Calculated properties

[PET-MAD-S 1.6 (machine-learned potential)] InN3Sc2 (Immm), 4 GPa: mean atomic volume = 12 Å³ per atom
[DFT (r2SCAN)] MoNP3W (Cm): mean atomic volume = 13 Å³ per atom
[vdW-DF-C09] Pt2S8SnTa (P2/m): mean atomic volume = 20 Å³ per atom
[DFT (PBEsol)] C36 Co2Nb (P6_3/mmc), uniaxial strain ε = +2.4% along [1-100]: mean atomic volume = 12 Å³ per atom [experiment: unstrained Co2Nb (Fd-3m): volume = 12.95 Å³/atom (diffraction)]
[CHGNet 0.3.0+D3(BJ) (machine-learned potential)] AlCuO8W2 (P2): mean atomic volume = 11 Å³ per atom
[DFT (PBEsol)] CdMgP4Sn2 (I-4), +1% isotropic strain within the (001) plane: mean atomic volume = 25 Å³ per atom
[SevenNet-0 (machine-learned potential)] Al2CsGe2La (Pmm2): mean atomic volume = 27 Å³ per atom
[PET-MAD-S 1.6 (machine-learned potential)] AlB4Nb (Pmmm): mean atomic volume = 9 Å³ per atom
[DFT (r2SCAN)] InGa2SbAs2 (P3m1): mean atomic volume = 27 Å³ per atom
[DFT (PBEsol)] titanium dioxide(B) (C2/m), +3% isotropic strain within the (001) plane: mean atomic volume = 12 Å³ per atom [experiment: unstrained TiO2 (P42/mnm): volume = 10.39 Å³/atom (diffraction)]
[DFT (PBE)] GeNiPdSi (P4mm), +1.6% isotropic strain within the (100) plane: mean atomic volume = 14 Å³ per atom
[MACE-MPA-0 (machine-learned potential)] NaMgAlO3 (C2/c): mean atomic volume = 12 Å³ per atom
[WC] Sr3Bi2O8 (R-3m): mean atomic volume = 17 Å³ per atom
[revPBE+U] SrTiO3 (P4mm): mean atomic volume = 13 Å³ per atom [experiment: SrTiO3 (Pm-3m): volume = 11.91 Å³/atom (diffraction)]
[MACE-MPA-0 (machine-learned potential)] LuGa3 (Pm-3m): mean atomic volume = 19 Å³ per atom [experiment: volume = 18.11 Å³/atom (diffraction)]
[Stillinger-Weber (force field)] HgSSeZn (R3m), uniaxial strain ε = +1% along [0001]: mean atomic volume = 24 Å³ per atom
[DFT (PBEsol)] BaNbO6PbZr (Pmm2): mean atomic volume = 14 Å³ per atom
[CHGNet 0.3.0 (machine-learned potential)] titanium orthosilicate (F-43m): mean atomic volume = 21 Å³ per atom
[DFT (LDA)] MgCdSeTe (Pmm2): mean atomic volume = 30 Å³ per atom
[PET-OMAD-S (machine-learned potential)] TiGe (P63/mmc), started as NiAs type: mean atomic volume = 17 Å³ per atom
[MACE-MPA-0 (machine-learned potential)] HfO8TaTi2 (Imm2): mean atomic volume = 12 Å³ per atom
[DFT (PBEsol)] CdMgTe2 (P4/mmm), uniaxial strain ε = -1% along [001]: mean atomic volume = 27 Å³ per atom
[SevenNet-l3i5 (machine-learned potential)] simple cubic tin: mean atomic volume = 30 Å³ per atom [experiment: Sn (I41/amd): volume = 27.05 Å³/atom (diffraction)]
[DFT (PBE)] IrPt (R-3m): mean atomic volume = 15 Å³ per atom